{"formula": "Cu2ZnGeS3Te", "sg": "Cm, no. 8", "xc": "HISS+SOC", "calculated smallest direct gap [eV]": 1.736, "hole mass (harmonic mean over directions) [m_e]": 0.424, "shear modulus (Hill average) [GPa]": 34.42, "Young's modulus (Hill average) [GPa]": 89.05, "Poisson's ratio (Hill average)": 0.293, "longitudinal speed of sound in a polycrystal [km/s]": 4.883}
{"formula": "PtS", "sg": "P42/mmc, no. 131", "xc": "LDA", "volume [Å³ per atom]": 17.9, "experiment": "volume 18.36 Å³/atom (diffraction)"}
{"formula": "Al3BiSb2O6", "sg": "C2/m", "xc": "PBEsol", "density of states within about 0.4 eV of the Fermi level [states/eV per atom]": 0.146, "highest zone-centre vibration of the computed cell [cm⁻¹]": 601.6, "energy of mixing from AlBiO2 and AlSbO2 in the C2/m structure [meV/atom]": -0.275}
{"formula": "Ti2PtAuIn2", "sg": "P-6m2", "xc": "rSCAN", "formation energy [eV per atom]": -0.47}
{"formula": "K2NaLiTe2", "sg": "P-4m2, no. 115", "xc": "PBEsol", "lowest optical phonon at the zone centre (negative if imaginary) [cm⁻¹]": 55.82, "mean electronic relative permittivity": 4.454, "mean lattice thermal conductivity at 300 K [W/(m K)]": 1.128, "lattice thermal conductivity across the c axis at 300 K [W/(m K)]": 1.198, "lattice thermal conductivity along the c axis at 300 K [W/(m K)]": 0.990, "mean lattice thermal conductivity at 300 K with a single isotope of each element [W/(m K)]": 1.137}
{"formula": "AlCo2Ga", "sg": "Fm-3m, no. 225", "xc": "SOGGA", "volume [Å³ per atom]": 11.3}
{"formula": "Al3In3P4As2", "sg": "P3m1", "xc": "r²SCAN-L", "volume [Å³ per atom]": 23.8}
{"formula": "SbNS", "sg": "P21/c, no. 14", "xc": "HLE17", "electron effective mass [electron masses]": 0.83}
{"formula": "c-Zr3N4", "sg": "I-43d, no. 220", "case": "+0.5% biaxial strain in the (110) plane", "xc": "PET-OMat-S (machine-learned potential)", "remark": "without LO-TO splitting", "highest zone-center phonon [cm⁻¹]": 633}
{"formula": "InGa2AlAs4", "sg": "Pmm2, no. 25", "case": "+1.6% biaxial strain in the (001) plane", "xc": "PBEsol", "calculated band gap [eV]": 0.37}
{"formula": "In4SbN3", "sg": "P-43m, no. 215", "xc": "r2SCAN", "density of states within about 0.4 eV of the Fermi level [states/eV per atom]": 0.321, "energy of mixing from InSb and InN in the F-43m structure [meV/atom]": 345.5}
{"formula": "FeGe2", "sg": "I4/mcm", "xc": "PBEsol", "volume [Å³ per atom]": 13.7}
{"formula": "LiFeO3", "sg": "R-3", "xc": "HSE06", "calculated band gap [eV]": 2.82}
{"formula": "SnTi3S8", "sg": "C2/m, no. 12", "xc": "HSE06+D3(BJ)", "volume [Å³ per atom]": 19.0}
{"formula": "Sn4BN3", "sg": "Pm-3m, no. 221", "xc": "r²SCAN+SOC", "calculated band gap [eV]": 0.00}
{"formula": "zinc blende AlN", "case": "+1.2% shear strain between [001] and [110]", "xc": "r2SCAN", "remark": "without LO-TO splitting", "highest zone-center phonon [cm⁻¹]": 669, "experiment": "AlN (F-43m): highest zone-centre phonon 646 cm⁻¹ (film, infrared spectroscopic ellipsometry)"}
{"formula": "Ni3SbSn2", "sg": "P6/mmm, no. 191", "xc": "SevenNet-l3i5 (machine-learned potential)", "shear modulus (Hill average) [GPa]": 29.63, "Young's modulus (Hill average) [GPa]": 81.43, "elastic constant C11 [GPa]": 150.1, "elastic constant C12 [GPa]": 96.69, "elastic constant C13 [GPa]": 77.93, "elastic constant C33 [GPa]": 164.6}
{"formula": "SrAg6F8", "sg": "R-3, no. 148", "xc": "r²SCAN+D3(BJ)", "remark": "doubtful: it includes the strain energy of another functional's geometry", "formation energy [eV per atom]": -1.70}
{"formula": "In2Al4P3As3", "sg": "P3m1, no. 156", "case": "on the lattice of Ga2Al4P3As3", "xc": "r2SCAN", "remark": "without LO-TO splitting", "highest zone-center phonon [cm⁻¹]": 498}
{"formula": "SnS2", "sg": "Pnnm, no. 58", "xc": "PBEsol", "remark": "without LO-TO splitting", "highest zone-center phonon [cm⁻¹]": 385, "experiment": "SnS2 (P-3m1): highest zone-centre phonon 339 cm⁻¹ (single crystal, room-temperature far-infrared reflectivity)"}
{"formula": "MgLa2VO6", "sg": "R-3, no. 148", "xc": "PET-OMat-S (machine-learned potential)", "remark": "without LO-TO splitting", "highest zone-center phonon [cm⁻¹]": 684}
{"formula": "Mo2Si", "sg": "I4/mmm, no. 139", "xc": "PBEsol", "volume [Å³ per atom]": 14.2}
{"formula": "ScIn2Ga2N5", "sg": "Imm2, no. 44", "xc": "HSE06", "volume [Å³ per atom]": 13.5}
{"formula": "MgWO4", "sg": "P21/c", "xc": "r²SCANh+SOC", "calculated smallest direct gap [eV]": 6.609, "experiment": "MgWO4 (wolframite, monoclinic, P2/c): band gap 4.06 eV"}
{"formula": "WTiSi3C5", "sg": "P3m1", "case": "-0.8% uniaxial strain along [11-20]", "xc": "HSE06", "volume [Å³ per atom]": 11.3}
{"formula": "HfPtSi", "sg": "F-43m, no. 216", "xc": "r2SCAN", "formation energy [eV per atom]": -1.13}
{"formula": "ScAuCu", "sg": "Cmcm, no. 63", "xc": "r2SCAN", "density [g/cm³]": 9.804, "mean distance to the nearest neighbour [Å]": 2.691, "lattice constant a [Å]": 4.287, "lattice constant b [Å]": 9.223, "lattice constant c [Å]": 5.234, "mean distance from the Au site to its 11 nearest neighbours [Å]": 2.829}
{"formula": "CrCo2", "sg": "Immm, no. 71", "xc": "PET-OMat-S (machine-learned potential)", "bulk modulus [GPa]": 197}
{"formula": "PdNiO2", "sg": "R-3m, no. 166", "case": "+0.5% biaxial strain in the (0001) plane", "xc": "PBEsol", "density of states within about 0.2 eV of the Fermi level [states/eV per atom]": 0.617, "mean Fermi velocity [10⁵ m/s]": 3.095, "energy relative to the unstrained cell [meV/atom]": 0.520, "mean in-plane stress, positive in tension [GPa]": 1.524}
{"formula": "Bi3GaP4", "sg": "Pm, no. 6", "case": "on the lattice of In3GaP4", "xc": "HSEsol+SOC", "calculated band gap [eV]": 0.00}
{"formula": "Si2Te3S", "sg": "C2, no. 5", "xc": "PBEsol", "hole mass (harmonic mean over directions) [m_e]": 0.644, "shear modulus (Hill average) [GPa]": 11.79, "Young's modulus (Hill average) [GPa]": 29.04, "highest zone-centre vibration of the computed cell [cm⁻¹]": 471.2, "energy of mixing from SiS2 and SiTe2 in the I-42d structure [meV/atom]": 21.20, "Poisson's ratio (Hill average)": 0.232}
{"formula": "FrNa2AsS4", "sg": "I-42m", "case": "+0.75% biaxial strain in the (100) plane", "xc": "LDA+SOC", "calculated band gap [eV]": 1.96}